Simulation summary

With PBEsol, we obtain for Au4ZnCdSi2Se8 (Pm) a volume per atom of 23.8 Å3/atom.
Calculations on TlLaIn2Cl6 (R3) with r²SCAN (remark: doubtful: it relaxed to a cell whose proportions differ from the given one's by over 8%) yield a volume per atom of 33.6 Å3/atom.
Calculations on K4AgCl5 (I4) with HSE06 yield a volume per atom of 29.9 Å3/atom.
With HSE06, we obtain for SrMg5Te5Se (Cm) a volume per atom of 26.9 Å3/atom.
Calculations on BaIrIn2 (Cmcm) with PBEsol yield a volume per atom of 25.0 Å3/atom. Measurements on it find a volume of 25.71 Å³/atom (diffraction).
With PET-OMat-S (machine-learned potential), we obtain for gamma′-Ni3Al a volume per atom of 11.2 Å3/atom.
With PBEsol, we obtain for VRu3Si2 (P4/mmm) a volume per atom of 12.6 Å3/atom.
With SevenNet-0 (machine-learned potential), we obtain for AgSbF6 (Fm-3m) a volume per atom of 20.9 Å3/atom. Experimentally, AgSbF6 (Ia-3) has a volume of 14.70 Å³/atom (diffraction).
With PBEsol, we obtain for Fe3N2 (Pnma) a volume per atom of 8.2 Å3/atom.
With PBEsol, we obtain for Cs2OsO4 (I-42m) a volume per atom of 27.9 Å3/atom.
Calculations on RhPtAg (P2/m) with MACE-MPA-0 (machine-learned potential) yield a volume per atom of 15.8 Å3/atom.
With PET-MAD-S 1.6 (machine-learned potential), we obtain for CaMg2Zn9 (C2/m) a volume per atom of 16.5 Å3/atom.
With SG4, we obtain for RuRh3 (P6_3/mmc) a volume per atom of 13.5 Å3/atom.
With vdW-DF, we obtain for Ca2YAgSe4 (P2/m) a volume per atom of 26.7 Å3/atom.
With PBEsol, we obtain for BaIrO3 (P6_3mc) a volume per atom of 14.5 Å3/atom. Experimentally, BaIrO3 (Pm-3m) has a volume of 13.79 Å³/atom (diffraction).
Calculations on Ir5Pd (P-3m1) with PBEsol yield a volume per atom of 14.1 Å3/atom.